DFT results

Cu2WS4 (P-42m), +3% biaxial strain in the (001) plane, other dimensions held / PBE0 / theoretical band-gap energy 2.90 eV; vs measured: Cu2WS4 (I-42m): optical gap 2.1 eV (roughly, at an unstated temperature, by diffuse reflectance, on a powder)
B2 VRu, under biaxial strain of -1% in the (001) plane / PBE / average volume per atom 13.5 Å³/atom; vs measured: unstrained VRu (Pm-3m): volume 13.37 Å³/atom (diffraction)
tetragonal Na4IrO4 (I4/m), [110] axis strained uniaxially by -1.2% / LDA / average volume per atom 12.4 Å³/atom
orthorhombic lead scandium tantalate (Pb2ScTaO6) (Amm2) / SevenNet-0 (machine-learned potential) (remark: without LO-TO splitting) / maximum zone-center phonon frequency (no LO-TO splitting) 722 cm⁻¹; vs measured: Pb2ScTaO6 (Fm-3m): highest zone-centre phonon 830 cm⁻¹ (Raman scattering)
tetragonal YInN2 (I4_1/amd) / PBEsol / average volume per atom 13.5 Å³/atom
rhombohedral AgLi3Se2 (R-3m) / PBEsol (remark: doubtful) / directional harmonic mean hole mass ⟨1/mh*⟩⁻¹ 0.549 m₀
tetragonal silver copper sulfide (AgCuS) (P4/nmm) / PBEsol (remark: doubtful) / N(E) within ~0.2 eV of EF 0.081 states/eV per atom
NiCo2S4 (Fd-3m) / PBE / average volume per atom 14.6 Å³/atom
cubic strontium zirconate (Pm-3m) / LDA / theoretical direct band gap 3.540 eV
monoclinic ScCu2InO4 (C2/m), [001] axis strained uniaxially by -1.5% / r2SCAN / theoretical direct band gap 1.574 eV
Cs2NaYCl6 (Fm-3m), at 1.5 GPa / HSE06@PBE / theoretical band-gap energy 6.66 eV
rhombohedral MnZnTe2 (R-3m) / PBEsol / N(E) within ~0.2 eV of EF 0.512 states/eV per atom / mean Fermi speed 4.879 10⁵ m/s / near-EF spin polarization -4.37 % / largest atomic spin magnetic moment 3.601 Bohr magnetons